Relaxed structures from a DFT study of Hf on Ce's site in CeO2 (Fm-3m)

They can include metastable forms and reference structures, such as a clean host or a free molecule. Learned potentials proposed many of the starting structures, and made any amorphous part.

A periodic cell (Ce19HfO40), relaxed in DD-RSH-CAM with forces of up to 0.16 eV/Å left:
60
Lattice="-2.7188 5.4377 8.1565 8.1565 5.4377 2.7188 -8.1565 5.4377 -2.7188" pbc="T T T"
O -4.098 4.079 -1.357
O -6.854 6.74 -1.42
O -4.1 6.801 -1.356
Hf 0.006 0.006 0.006
Ce -2.7 2.693 0.004
Ce -5.451 5.438 -0.022
Ce 0 5.439 0.001
Ce -2.699 8.184 0.003
O -6.794 6.799 1.334
O -1.3 9.572 1.304
O 1.31 9.563 1.307
O -4.073 4.077 1.37
O -1.354 4.073 1.369
O 1.368 4.065 1.354
O -4.072 6.798 1.374
O -1.352 6.812 1.368
O 1.37 6.804 1.354
O -4.053 9.515 1.361
Ce 0.002 2.694 2.703
Ce -2.724 5.44 2.724
Ce 2.725 5.437 2.726
Ce -5.437 8.158 2.721
Ce 0.007 8.182 2.7
Ce -2.693 10.875 2.704
O 6.852 6.754 4.03
O -1.356 4.076 4.101
O 1.373 4.079 4.076
O -4.078 6.8 4.105
O -1.357 6.798 4.1
O 1.372 6.8 4.074
O 4.102 6.795 4.08
O -6.82 9.516 4.078
O -4.089 9.517 4.084
O -1.36 9.513 4.056
O 1.361 9.519 4.058
O -9.574 9.573 4.138
O -4.089 12.238 4.083
O -1.361 12.235 4.059
Ce 2.72 8.157 5.438
Ce -5.442 10.876 5.432
Ce 0.007 10.877 5.433
Ce -0.023 5.438 5.454
Ce -2.72 8.131 5.457
Ce -2.723 13.622 5.457
O -1.413 6.751 6.849
O 1.337 6.796 6.797
O -4.085 9.503 6.803
O -1.363 9.51 6.789
O 1.356 9.514 6.787
O 4.078 9.519 6.818
O -4.086 12.241 6.803
O -1.365 12.249 6.79
O 1.354 12.236 6.784
O -4.021 6.742 6.858
Ce -0.017 8.132 8.153
Ce 2.736 10.875 8.182
Ce -0.017 13.62 8.153
O 1.38 9.517 9.515
O 1.383 12.239 9.513
O 4.128 9.56 9.565

A periodic cell (Ce19HfO40, charge +1, net moment 1 μB), relaxed in DD-RSH-CAM with forces of up to 0.22 eV/Å left:
60
Lattice="-2.7188 5.4377 8.1565 8.1565 5.4377 2.7188 -8.1565 5.4377 -2.7188" pbc="T T T"
O -6.855 6.734 -1.639
O -4.098 4.082 -1.357
O -4.093 6.814 -1.345
Ce -2.695 2.682 -0.003
Ce -5.405 5.394 -0.019
Ce 0.015 5.444 0.006
Ce -2.716 8.153 0.021
Hf -0.104 10.759 0.004
O -6.795 6.8 1.189
O -1.328 9.543 1.301
O 1.292 9.54 1.331
O -4.073 4.086 1.362
O -1.353 4.062 1.361
O 1.381 4.074 1.372
O -4.073 6.786 1.386
O -1.353 6.799 1.431
O 1.369 6.801 1.351
O -4.067 9.511 1.364
Ce -0.036 2.733 2.693
Ce -2.721 5.441 2.747
Ce 2.723 5.453 2.721
Ce -5.438 8.156 2.699
Ce 0.018 8.17 2.726
Ce -2.706 10.884 2.712
O 6.833 6.73 4.047
O -1.361 9.524 4.037
O -1.335 4.064 4.074
O 1.357 4.093 4.101
O -4.077 6.815 4.094
O 1.379 6.795 4.068
O 4.1 6.802 4.071
O -6.819 9.53 4.085
O -4.09 9.507 4.096
O 1.371 9.512 4.075
O -9.58 9.556 4.111
O -4.088 12.236 4.09
O -1.362 12.248 4.069
O -1.36 6.797 4.24
Ce 2.734 8.157 5.438
Ce -5.442 10.887 5.438
Ce 0.002 10.891 5.409
Ce 0.021 5.411 5.456
Ce -2.75 8.185 5.455
Ce -2.718 13.606 5.459
O 1.355 12.252 6.717
O -4.039 6.737 6.834
O 1.349 6.819 6.787
O -4.083 9.502 6.8
O -1.344 9.53 6.771
O 1.379 9.536 6.791
O 4.095 9.527 6.823
O -4.084 12.235 6.829
O -1.363 12.251 6.793
O -1.414 6.756 7.05
Ce -0.032 13.616 8.147
Ce 0.066 8.228 8.151
Ce 2.742 10.904 8.165
O 1.394 9.531 9.517
O 1.379 12.25 9.488
O 4.111 9.544 9.569
